Computed values

r2SCAN+SOC run on trigonal MoHfN2 (P312), bismuth incorporated on the molybdenum sublattice (BiMo) (site 3 of 3), substitution level 1/9 finished: density of electronic states g(E) within roughly 0.4 eV on either side of the Fermi level = 0.318 states/eV per atom
CAM-B3LYP run on full-Heusler AuBa2Sb, neutral gold on the antimony site (AuSb), calculated in a cell of 32 atoms finished: largest atomic spin magnetic moment = 0.020 Bohr magnetons
GAM run on hexagonal Pb3La5S (P63/mcm) finished: density of electronic states g(E) within roughly 0.4 eV on either side of the Fermi level = 1.133 states/eV per atom
r2SCAN run on tetragonal NiPd3S4 (P42/m), neutral nickel vacancy (VNi), 32-atom supercell, referenced to the pure elements finished: defect formation enthalpy ΔHf = 2.66 eV
r2SCAN run on rhombohedral Ga2InAu4 (R-3m), (10-11) surface plane, 3.6 Å thick finished: avg. NN distance rNN = 2.524 Å, film thickness (nucleus to nucleus) = 1.690 Å, shortest interatomic distance = 2.485 Å
r2SCAN+SOC run on triclinic BiLa6As3Te2 (P-1), potassium incorporated on the lanthanum sublattice (KLa) (next to 3 As, 2 Bi and 1 Te), substitution level 1/18 (remark: doubtful: it includes the strain energy of another functional's geometry) finished: energy of substitution = 2.07 eV
SevenNet-0 (machine-learned potential) run on triclinic ordered Ag2HgSnSe0.5S3.5 (P1) finished: transverse elastic wave velocity in the polycrystal = 1.286 km/s, θD^el = 146.3 K
BEEF-vdW run on tetragonal AgTi2 (I4/mmm), zinc incorporated on the titanium sublattice (ZnTi), substitution level 1/18 finished: density of electronic states g(E) within roughly 0.4 eV on either side of the Fermi level = 0.793 states/eV per atom
vdW-DF run on hexagonal Sn2Ni4YLa (P-6m2), (11-20) surface plane, 10.9 Å thick finished: density of electronic states g(E) within roughly 0.2 eV on either side of the Fermi level = 0.834 states/eV per atom
r2SCAN+D3(BJ) run on CaI2 (R-3m), Se substituting for I, 1 in 24 (remark: doubtful: differences from other cells or methods may come from unequal k-meshes, smearings or other settings) finished: largest atomic spin magnetic moment = 0.651 Bohr magnetons
r2SCAN+D3(BJ)-ATM run on orthorhombic FrHO (Cmc21) finished: atomic volume = 19.6 Å^3/atom
r2SCAN+SOC run on Zr2WGe2 (P4/mbm), (100) surface, 6.8 Å film finished: work function φ = 3.95 eV
HSE06 run on hexagonal dilithium peroxide (LiO) (P-6m2) finished: calculated lowest direct band-gap energy E_dir = 4.725 eV; vs observed: LiO (P63/mmc): optical gap 3.0 eV (powder, 295 K, UV/Vis diffuse reflectance)
HSE06 run on rhombohedral ordered Mg0.2Zn0.8S0.6Te0.4 (R3m) finished: calculated lowest direct band-gap energy E_dir = 1.274 eV
mBEEF run on tetragonal ordered Cs1.5Rb0.5PdH4 (P-4) finished: formation enthalpy = -0.39 eV/atom
HSE06 run on cubic GaNiFeMn (F-43m), (110) surface plane, 4.0 Å thick finished: density of electronic states g(E) within roughly 0.2 eV on either side of the Fermi level = 0.324 states/eV per atom, spin polarisation near the Fermi level = 23.98 %, largest atomic spin magnetic moment = 4.265 Bohr magnetons